When CaPt2Sb in Cmcm is calculated with a learned potential, on a structure that the potential relaxed and DFT didn't, the volume by a learned potential, on a structure that it relaxed and DFT didn't is 19.85 Å³ per atom, the formation energy by a learned potential, on a structure that it relaxed and DFT didn't is -0.699 eV per atom and the energy above rivals by a learned potential, on a structure that it relaxed and DFT didn't is 129 meV per atom.
As measured, Sb2O4 (cervantite, Pna21) has a formation enthalpy of -907.5 kJ/mol, or -1.568 eV/atom (298.15 K). As measured, SbO2 (Pna21) has a volume of 12.90 Å³/atom (diffraction). We ran a learned potential, on a structure that the potential relaxed and DFT didn't on SbO2 in I2_12_12_1 and found that its volume by a learned potential, on a structure that it relaxed and DFT didn't is 17.17 Å³ per atom, its formation energy by a learned potential, on a structure that it relaxed and DFT didn't is -1.265 eV per atom and its energy above rivals by a learned potential, on a structure that it relaxed and DFT didn't is 335 meV per atom.
When Li12Rh3Be4H11 in I4mm is calculated with a learned potential, on a structure that the potential relaxed and DFT didn't, the volume by a learned potential, on a structure that it relaxed and DFT didn't is 8.64 Å³ per atom, the formation energy by a learned potential, on a structure that it relaxed and DFT didn't is -0.463 eV per atom and the energy above rivals by a learned potential, on a structure that it relaxed and DFT didn't is 38 meV per atom.
When Mg2BN2F in R-3m is calculated with a learned potential, on a structure that the potential relaxed and DFT didn't, the volume by a learned potential, on a structure that it relaxed and DFT didn't is 12.99 Å³ per atom, the formation energy by a learned potential, on a structure that it relaxed and DFT didn't is -1.738 eV per atom and the energy above rivals by a learned potential, on a structure that it relaxed and DFT didn't is 58 meV per atom.
When LaY2AlO6 in P2_1 is calculated with a learned potential, on a structure that the potential relaxed and DFT didn't, the volume by a learned potential, on a structure that it relaxed and DFT didn't is 14.01 Å³ per atom, the formation energy by a learned potential, on a structure that it relaxed and DFT didn't is -3.810 eV per atom and the energy above rivals by a learned potential, on a structure that it relaxed and DFT didn't is 65 meV per atom.
We ran a learned potential, on a structure that the potential relaxed and DFT didn't on Y5Al2S5 in P4/mmm and found that its volume by a learned potential, on a structure that it relaxed and DFT didn't is 21.33 Å³ per atom, its formation energy by a learned potential, on a structure that it relaxed and DFT didn't is -1.843 eV per atom and its energy above rivals by a learned potential, on a structure that it relaxed and DFT didn't is 105 meV per atom.
We ran a learned potential, on a structure that the potential relaxed and DFT didn't on Ba4GeC3 in C2/m and found that its volume by a learned potential, on a structure that it relaxed and DFT didn't is 29.85 Å³ per atom, its formation energy by a learned potential, on a structure that it relaxed and DFT didn't is -0.279 eV per atom and its energy above rivals by a learned potential, on a structure that it relaxed and DFT didn't is 14 meV per atom.
We ran a learned potential, on a structure that the potential relaxed and DFT didn't on HB3O5 in P2_1 and found that its volume by a learned potential, on a structure that it relaxed and DFT didn't is 6.69 Å³ per atom, its formation energy by a learned potential, on a structure that it relaxed and DFT didn't is -2.367 eV per atom and its energy above rivals by a learned potential, on a structure that it relaxed and DFT didn't is 69 meV per atom.
When Mg2Pd5P2 in P4/mmm is calculated with a learned potential, on a structure that the potential relaxed and DFT didn't, the volume by a learned potential, on a structure that it relaxed and DFT didn't is 15.19 Å³ per atom, the formation energy by a learned potential, on a structure that it relaxed and DFT didn't is -0.578 eV per atom and the energy above rivals by a learned potential, on a structure that it relaxed and DFT didn't is 102 meV per atom.
We ran a learned potential, on a structure that the potential relaxed and DFT didn't on WMn2C in Cmcm and found that its volume by a learned potential, on a structure that it relaxed and DFT didn't is 10.46 Å³ per atom, its formation energy by a learned potential, on a structure that it relaxed and DFT didn't is 0.050 eV per atom and its energy above rivals by a learned potential, on a structure that it relaxed and DFT didn't is 145 meV per atom.
We ran a learned potential, on a structure that the potential relaxed and DFT didn't on Sr3B14F6 in Cmcm and found that its volume by a learned potential, on a structure that it relaxed and DFT didn't is 10.94 Å³ per atom, its formation energy by a learned potential, on a structure that it relaxed and DFT didn't is -1.485 eV per atom and its energy above rivals by a learned potential, on a structure that it relaxed and DFT didn't is 184 meV per atom.
We ran a learned potential, on a structure that the potential relaxed and DFT didn't on Be2PI in I-42d and found that its volume by a learned potential, on a structure that it relaxed and DFT didn't is 19.26 Å³ per atom, its formation energy by a learned potential, on a structure that it relaxed and DFT didn't is -0.398 eV per atom and its energy above rivals by a learned potential, on a structure that it relaxed and DFT didn't is 93 meV per atom.
When Tl2BaO4 in Fd-3m is calculated with a learned potential, on a structure that the potential relaxed and DFT didn't, the volume by a learned potential, on a structure that it relaxed and DFT didn't is 17.10 Å³ per atom, the formation energy by a learned potential, on a structure that it relaxed and DFT didn't is -1.436 eV per atom and the energy above rivals by a learned potential, on a structure that it relaxed and DFT didn't is 77 meV per atom.
We ran a learned potential, on a structure that the potential relaxed and DFT didn't on K2CuBeAsTe in Pmmn and found that its volume by a learned potential, on a structure that it relaxed and DFT didn't is 25.29 Å³ per atom, its formation energy by a learned potential, on a structure that it relaxed and DFT didn't is -0.566 eV per atom and its energy above rivals by a learned potential, on a structure that it relaxed and DFT didn't is 107 meV per atom.
When Hf7Ta7O12H10 in P-4m2 is calculated with a learned potential, on a structure that the potential relaxed and DFT didn't, the volume by a learned potential, on a structure that it relaxed and DFT didn't is 10.19 Å³ per atom, the formation energy by a learned potential, on a structure that it relaxed and DFT didn't is -1.994 eV per atom and the energy above rivals by a learned potential, on a structure that it relaxed and DFT didn't is 80 meV per atom.
When Be2BNO6 in P1 is calculated with a learned potential, on a structure that the potential relaxed and DFT didn't, the volume by a learned potential, on a structure that it relaxed and DFT didn't is 10.56 Å³ per atom, the formation energy by a learned potential, on a structure that it relaxed and DFT didn't is -2.031 eV per atom and the energy above rivals by a learned potential, on a structure that it relaxed and DFT didn't is -33 meV per atom.
We ran a learned potential, on a structure that the potential relaxed and DFT didn't on Ni4Pd11CdSe2 in P4/mmm and found that its volume by a learned potential, on a structure that it relaxed and DFT didn't is 14.67 Å³ per atom, its formation energy by a learned potential, on a structure that it relaxed and DFT didn't is -0.163 eV per atom and its energy above rivals by a learned potential, on a structure that it relaxed and DFT didn't is 40 meV per atom.
We ran a learned potential, on a structure that the potential relaxed and DFT didn't on Ba3Sc4O9 in P6_3/m and found that its volume by a learned potential, on a structure that it relaxed and DFT didn't is 14.42 Å³ per atom, its formation energy by a learned potential, on a structure that it relaxed and DFT didn't is -3.579 eV per atom and its energy above rivals by a learned potential, on a structure that it relaxed and DFT didn't is 53 meV per atom.
When Nb2WC3 in Pnma is calculated with a learned potential, on a structure that the potential relaxed and DFT didn't, the volume by a learned potential, on a structure that it relaxed and DFT didn't is 10.79 Å³ per atom, the formation energy by a learned potential, on a structure that it relaxed and DFT didn't is -0.452 eV per atom and the energy above rivals by a learned potential, on a structure that it relaxed and DFT didn't is 72 meV per atom.
We ran a learned potential, on a structure that the potential relaxed and DFT didn't on V2Fe3OsBeSi in Pmm2 and found that its volume by a learned potential, on a structure that it relaxed and DFT didn't is 11.21 Å³ per atom, its formation energy by a learned potential, on a structure that it relaxed and DFT didn't is -0.307 eV per atom and its energy above rivals by a learned potential, on a structure that it relaxed and DFT didn't is 35 meV per atom.
When Mg2BeB2C3 in Cmcm is calculated with a learned potential, on a structure that the potential relaxed and DFT didn't, the volume by a learned potential, on a structure that it relaxed and DFT didn't is 9.27 Å³ per atom, the formation energy by a learned potential, on a structure that it relaxed and DFT didn't is -0.078 eV per atom and the energy above rivals by a learned potential, on a structure that it relaxed and DFT didn't is 136 meV per atom.
We ran a learned potential, on a structure that the potential relaxed and DFT didn't on LaSbO4 in P2_1/c and found that its volume by a learned potential, on a structure that it relaxed and DFT didn't is 14.44 Å³ per atom, its formation energy by a learned potential, on a structure that it relaxed and DFT didn't is -2.680 eV per atom and its energy above rivals by a learned potential, on a structure that it relaxed and DFT didn't is -45 meV per atom.
When MnGa in P2_13 is calculated with a learned potential, on a structure that the potential relaxed and DFT didn't, the volume by a learned potential, on a structure that it relaxed and DFT didn't is 14.35 Å³ per atom, the formation energy by a learned potential, on a structure that it relaxed and DFT didn't is -0.113 eV per atom and the energy above rivals by a learned potential, on a structure that it relaxed and DFT didn't is 91 meV per atom.
We ran a learned potential, on a structure that the potential relaxed and DFT didn't on CaSiB2O6 in R-3 and found that its volume by a learned potential, on a structure that it relaxed and DFT didn't is 9.32 Å³ per atom, its formation energy by a learned potential, on a structure that it relaxed and DFT didn't is -3.045 eV per atom and its energy above rivals by a learned potential, on a structure that it relaxed and DFT didn't is 70 meV per atom.
When La4Fe6O15 in P1 is calculated with a learned potential, on a structure that the potential relaxed and DFT didn't, the volume by a learned potential, on a structure that it relaxed and DFT didn't is 13.44 Å³ per atom, the formation energy by a learned potential, on a structure that it relaxed and DFT didn't is -2.560 eV per atom and the energy above rivals by a learned potential, on a structure that it relaxed and DFT didn't is 90 meV per atom.
In the lab, RbFeO2 (Pbca) shows a volume of 16.86 Å³/atom (298 K, diffraction). We ran a learned potential, on a structure that the potential relaxed and DFT didn't on RbFeO2 in P42/ncm and found that its volume by a learned potential, on a structure that it relaxed and DFT didn't is 18.18 Å³ per atom, its formation energy by a learned potential, on a structure that it relaxed and DFT didn't is -1.714 eV per atom and its energy above rivals by a learned potential, on a structure that it relaxed and DFT didn't is 91 meV per atom.
We ran a learned potential, on a structure that the potential relaxed and DFT didn't on TaWCo4B2 in P2_1/m and found that its volume by a learned potential, on a structure that it relaxed and DFT didn't is 10.38 Å³ per atom, its formation energy by a learned potential, on a structure that it relaxed and DFT didn't is -0.352 eV per atom and its energy above rivals by a learned potential, on a structure that it relaxed and DFT didn't is 24 meV per atom.
When B13As3 in P1 is calculated with a learned potential, on a structure that the potential relaxed and DFT didn't, the volume by a learned potential, on a structure that it relaxed and DFT didn't is 9.91 Å³ per atom, the formation energy by a learned potential, on a structure that it relaxed and DFT didn't is -0.083 eV per atom and the energy above rivals by a learned potential, on a structure that it relaxed and DFT didn't is 117 meV per atom.
We ran a learned potential, on a structure that the potential relaxed and DFT didn't on Co2Pd4S in P4/mmm and found that its volume by a learned potential, on a structure that it relaxed and DFT didn't is 14.17 Å³ per atom, its formation energy by a learned potential, on a structure that it relaxed and DFT didn't is -0.041 eV per atom and its energy above rivals by a learned potential, on a structure that it relaxed and DFT didn't is 151 meV per atom.
In the lab, BiNbO4 (P-1) shows a volume of 13.55 Å³/atom (diffraction). When BiNbO4 in P3_121 is calculated with a learned potential, on a structure that the potential relaxed and DFT didn't, the volume by a learned potential, on a structure that it relaxed and DFT didn't is 18.84 Å³ per atom, the formation energy by a learned potential, on a structure that it relaxed and DFT didn't is -1.939 eV per atom and the energy above rivals by a learned potential, on a structure that it relaxed and DFT didn't is 302 meV per atom.
When Zn2Sc2ZrS3 in I4/mmm is calculated with a learned potential, on a structure that the potential relaxed and DFT didn't, the volume by a learned potential, on a structure that it relaxed and DFT didn't is 17.38 Å³ per atom, the formation energy by a learned potential, on a structure that it relaxed and DFT didn't is -1.303 eV per atom and the energy above rivals by a learned potential, on a structure that it relaxed and DFT didn't is 246 meV per atom.
We ran a learned potential, on a structure that the potential relaxed and DFT didn't on RhN3O6 in R-3 and found that its volume by a learned potential, on a structure that it relaxed and DFT didn't is 11.13 Å³ per atom, its formation energy by a learned potential, on a structure that it relaxed and DFT didn't is -0.284 eV per atom and its energy above rivals by a learned potential, on a structure that it relaxed and DFT didn't is 57 meV per atom.